Calculations on a two-dimensional crystal of Bi<sub>2</sub>Te<sub>3</sub> (strained +0.5% along both in-plane axes) with MS2 yield a calculated smallest direct gap of 1.285 eV.
With MS2, we obtain for TaNb2VO10 (Pm) a calculated smallest direct gap of 2.046 eV.
With GW (G0W0 from PBE), we obtain for rutile TiO<sub>2</sub> (P4<sub>2</sub>/mnm) (uniaxial [001] strain of -1%) a calculated smallest direct gap of 3.187 eV. As measured, unstrained TiO2 (rutile, P42/mnm) has a smallest direct gap of 3.2 eV.
With PBE, we obtain for TaNbO<sub>5</sub> (C2/m) (uniaxial [010] strain of +1%) a calculated smallest direct gap of 1.966 eV.
With PBE, we obtain for a two-dimensional crystal of GeSc<sub>2</sub>Se<sub>2</sub>Te<sub>2</sub> (remark: doubtful: the gap is so narrow that the bands may be crossed or inverted) a calculated smallest direct gap of 0.665 eV.
With LDA, we obtain for fluorite-type SnO<sub>2</sub> a calculated smallest direct gap of 1.933 eV. Experimentally, SnO2 (P42/mnm) has a band gap of 3.6 eV (n-type).
With HSE06@PBE, we obtain for KGaSe<sub>2</sub> (I-42d) a calculated smallest direct gap of 2.622 eV.
With HSE06, we obtain for wurtzite BP a calculated smallest direct gap of 3.633 eV. Measurements on BP (F-43m) find a smallest direct gap of 4.25 eV (film, photo- and electroreflectance).
With HSE06@PBE, we obtain for HfSiO<sub>4</sub> (Pmc2<sub>1</sub>) a calculated smallest direct gap of 6.705 eV.
Calculations on Al<sub>4</sub>P<sub>2</sub>AsSb (Cm) with mBJ yield a calculated smallest direct gap of 1.551 eV.
With HSE06@PBE, we obtain for CsRbZrF<sub>6</sub> (P-3m1) (uniaxial [1-100] strain of +0.75%) a calculated smallest direct gap of 9.535 eV.
With LDA, we obtain for YSc2In2N5 (Imm2) (+1% uniaxial strain along [100], other dimensions held) a calculated smallest direct gap of 0.909 eV.
With GW (G0W0 from PBE), we obtain for WO3 (P4/nmm) (-3% biaxial strain in the (001) plane, other dimensions held) a calculated smallest direct gap of 1.250 eV. Experimentally, unstrained WO3 (P21/c) has a smallest direct gap of 3.5 eV (direct optical gap, photoelectrochemical).
With AM05, we obtain for Sc<sub>3</sub>Al<sub>2</sub>InN<sub>6</sub> (C2/m) ((001) plane strained biaxially by +3%) a calculated smallest direct gap of 0.726 eV.
Calculations on BiPO<sub>4</sub> (Cmcm) with mBJ yield a calculated smallest direct gap of 5.465 eV.
Calculations on CdSn<sub>5</sub>S<sub>6</sub> (Pm) ((010) plane strained biaxially by +1.5%) with r2SCAN+rVV10 yield a calculated smallest direct gap of 0.948 eV.